tetragonal Hf₂TaWCr₈ (space group P4̄m2) by MACE-MPA-0 (machine-learned potential) → G_VRH 68.68 GPa, Young's modulus E in the Hill approximation 184.4 GPa, elastic stiffness coefficient c11 294.9 GPa, elastic stiffness coefficient c12 134.4 GPa, elastic stiffness coefficient c13 157.6 GPa, elastic stiffness coefficient c33 272.3 GPa
rhombohedral Ga₆O (space group R3̄m) by DFT (PBEsol) → G_VRH 35.09 GPa, Young's modulus E in the Hill approximation 87.72 GPa, elastic stiffness coefficient c11 117.9 GPa, elastic stiffness coefficient c12 42.11 GPa, elastic stiffness coefficient c13 25.09 GPa, elastic stiffness coefficient c33 108.1 GPa
Cu2SnSeS2 (space group Cc) by DFT (PBEsol) → G_VRH 26.46 GPa, Young's modulus E in the Hill approximation 70.89 GPa, VRH Poisson's ratio 0.339, isotropic aggregate V_P 4.561 km s⁻¹, v_t (polycrystal) 2.249 km s⁻¹, θ_D from the mean sound velocity 274.4 K
rhombohedral SrCaNI (space group R3m) by PET-OMat-S (machine-learned potential) → G_VRH 27.41 GPa, Young's modulus E in the Hill approximation 68.33 GPa, total energy with respect to the R3̄m structure -0.70 meV/atom, VRH Poisson's ratio 0.246, isotropic aggregate V_P 4.295 km s⁻¹, v_t (polycrystal) 2.492 km s⁻¹
orthorhombic FeCuNi₅ (space group Imm2) by EAM (force field) → G_VRH 73.76 GPa, Young's modulus E in the Hill approximation 191.4 GPa, VRH Poisson's ratio 0.297, isotropic aggregate V_P 5.393 km s⁻¹, v_t (polycrystal) 2.896 km s⁻¹, θ_D from the mean sound velocity 431.1 K
triclinic BiTe₂Cl₄ (space group P1̄) by PET-OMat-S+D3(BJ) (machine-learned potential) → G_VRH 4.00 GPa, Young's modulus E in the Hill approximation 10.58 GPa, VRH Poisson's ratio 0.322
In3GaAl3N7 (space group R3m) by PET-OMAD-S+D3(BJ) (machine-learned potential) → G_VRH 72.36 GPa, Young's modulus E in the Hill approximation 189.7 GPa, elastic stiffness coefficient c11 277.3 GPa, elastic stiffness coefficient c12 110.8 GPa, elastic stiffness coefficient c13 95.06 GPa, elastic stiffness coefficient c33 352.8 GPa
tetragonal HgS (mercury(II) sulfide) (space group I4̄m2) by DFT (PBEsol) → G_VRH 15.83 GPa, Young's modulus E in the Hill approximation 43.67 GPa, VRH Poisson's ratio 0.379, isotropic aggregate V_P 3.278 km s⁻¹, v_t (polycrystal) 1.446 km s⁻¹, θ_D from the mean sound velocity 165.1 K; vs observed: HgS (cinnabar, P3121): longitudinal speed of sound = 2.4 km/s, transverse speed of sound = 1.27 km/s; HgS (phase not stated): Debye temperature = 152 K (calorimetric, extrapolated to 0 K)
orthorhombic Ti₂Pt₃ (space group Cmcm) by EAM (force field) → G_VRH 41.12 GPa, Young's modulus E in the Hill approximation 115.1 GPa, VRH Poisson's ratio 0.399, isotropic aggregate V_P 4.157 km s⁻¹, v_t (polycrystal) 1.703 km s⁻¹, θ_D from the mean sound velocity 228.0 K
Cu3N (space group Pm-3m) by PBEsol+D3(BJ) → G_VRH 45.30 GPa, Young's modulus E in the Hill approximation 123.0 GPa, elastic stiffness coefficient c11 310.0 GPa, elastic stiffness coefficient c12 60.61 GPa, elastic stiffness coefficient c44 19.30 GPa, VRH Poisson's ratio 0.357
tetragonal Ni₅PbAs (space group P4/mmm) by PET-OMat-S (machine-learned potential) → G_VRH 47.86 GPa, Young's modulus E in the Hill approximation 129.5 GPa, elastic stiffness coefficient c11 200.6 GPa, elastic stiffness coefficient c12 120.3 GPa, elastic stiffness coefficient c13 118.6 GPa, elastic stiffness coefficient c33 202.0 GPa
Rb4KNaLi2Te4 (space group I-42m), on the lattice of Rb4NaAgLi2Te4 by PET-OMat-S (machine-learned potential) → G_VRH 8.24 GPa, Young's modulus E in the Hill approximation 22.07 GPa, elastic stiffness coefficient c11 39.66 GPa, elastic stiffness coefficient c12 11.42 GPa, elastic stiffness coefficient c13 17.58 GPa, elastic stiffness coefficient c33 32.87 GPa
tetragonal SnGe₉Si₂ (space group P4̄m2) by PET-OMAD-S (machine-learned potential) → G_VRH 36.80 GPa, Young's modulus E in the Hill approximation 92.84 GPa, elastic stiffness coefficient c11 120.1 GPa, elastic stiffness coefficient c12 28.62 GPa, elastic stiffness coefficient c13 46.46 GPa, elastic stiffness coefficient c33 100.1 GPa
orthorhombic Ca₂MgO₃ (space group Immm) by BLYP → G_VRH 74.57 GPa, Young's modulus E in the Hill approximation 182.7 GPa, VRH Poisson's ratio 0.225, isotropic aggregate V_P 8.044 km s⁻¹, v_t (polycrystal) 4.792 km s⁻¹
Ca3Cu2Cd2P4 (space group P-3m1), on the lattice of Ca3Cu2Zn2P4 by DFT (r2SCAN) → G_VRH 56.22 GPa, Young's modulus E in the Hill approximation 141.4 GPa, elastic stiffness coefficient c11 200.7 GPa, elastic stiffness coefficient c12 72.79 GPa, elastic stiffness coefficient c13 56.78 GPa
wurtzite mercury(II) telluride, with the lattice vectors of CdTe by optB88-vdW → G_VRH 9.52 GPa, Young's modulus E in the Hill approximation 26.47 GPa, elastic stiffness coefficient c11 53.08 GPa, elastic stiffness coefficient c12 37.35 GPa, elastic stiffness coefficient c13 28.94 GPa, elastic stiffness coefficient c33 65.90 GPa; vs observed: unstrained HgTe (F-43m): shear modulus = 14.7 GPa, Young's modulus = 39.4 GPa (290 K, Hill average from single-crystal stiffnesses)
tetragonal CdB₂O₄ (cadmium metaborate) (space group I4/m) by MACE-MPA-0 (machine-learned potential) → G_VRH 39.21 GPa, Young's modulus E in the Hill approximation 92.65 GPa, elastic stiffness coefficient c11 112.7 GPa, elastic stiffness coefficient c12 10.11 GPa, elastic stiffness coefficient c13 -18.29 GPa, elastic stiffness coefficient c33 293.8 GPa
rhombohedral MnZrF₆ (manganese hexafluorozirconate) (space group R3̄) by PBEsol+U (remark: doubtful: it relaxed to a cell whose proportions differ from the given one's by over 8%) → G_VRH 22.41 GPa, Young's modulus E in the Hill approximation 53.28 GPa, elastic stiffness coefficient c11 48.03 GPa, elastic stiffness coefficient c12 2.36 GPa, elastic stiffness coefficient c13 29.33 GPa, elastic stiffness coefficient c33 72.72 GPa
hexagonal Sc₂InS (space group P6₃/mmc) by PET-OMat-S (machine-learned potential) → G_VRH 33.57 GPa, Young's modulus E in the Hill approximation 87.07 GPa, elastic stiffness coefficient c11 103.0 GPa, elastic stiffness coefficient c12 49.82 GPa, elastic stiffness coefficient c13 55.05 GPa, elastic stiffness coefficient c33 120.5 GPa
tetragonal Sc₃Co₂Zn (space group P4/mmm) by PET-OMat-S (machine-learned potential) (remark: not the ground state) → G_VRH 46.52 GPa, Young's modulus E in the Hill approximation 120.2 GPa, elastic stiffness coefficient c11 162.2 GPa, elastic stiffness coefficient c12 77.70 GPa, elastic stiffness coefficient c13 67.61 GPa, elastic stiffness coefficient c33 127.6 GPa
orthorhombic TaCoNi (space group Cmcm) by MACE-MPA-0 (machine-learned potential) → G_VRH 88.92 GPa, Young's modulus E in the Hill approximation 238.3 GPa, VRH Poisson's ratio 0.340, isotropic aggregate V_P 5.394 km s⁻¹, v_t (polycrystal) 2.657 km s⁻¹, θ_D from the mean sound velocity 376.6 K
gamma-titanium monoaluminide (space group P4/mmm) by PET-OMAD-S (machine-learned potential) → G_VRH 62.61 GPa, Young's modulus E in the Hill approximation 157.2 GPa, elastic stiffness coefficient c11 171.3 GPa, elastic stiffness coefficient c12 59.09 GPa, elastic stiffness coefficient c13 83.78 GPa, elastic stiffness coefficient c33 167.8 GPa; vs observed: TiAl (γ, P4/mmm): shear modulus = 70.1 GPa, Young's modulus = 170 GPa (298 K, approximate)
monoclinic In₂AlAs₃ (space group Cm) by SevenNet-0 (machine-learned potential) → G_VRH 21.20 GPa, Young's modulus E in the Hill approximation 55.60 GPa, VRH Poisson's ratio 0.311, Vickers hardness H_V from an empirical formula 3.201 GPa, isotropic aggregate V_P 3.996 km s⁻¹, v_t (polycrystal) 2.092 km s⁻¹
rhombohedral Mg₂Ge₂S₃Se (space group R3̄m) by PET-OMat-S (machine-learned potential) → G_VRH 41.18 GPa, Young's modulus E in the Hill approximation 102.0 GPa, elastic stiffness coefficient c11 113.2 GPa, elastic stiffness coefficient c12 36.77 GPa, elastic stiffness coefficient c13 43.25 GPa, elastic stiffness coefficient c33 113.3 GPa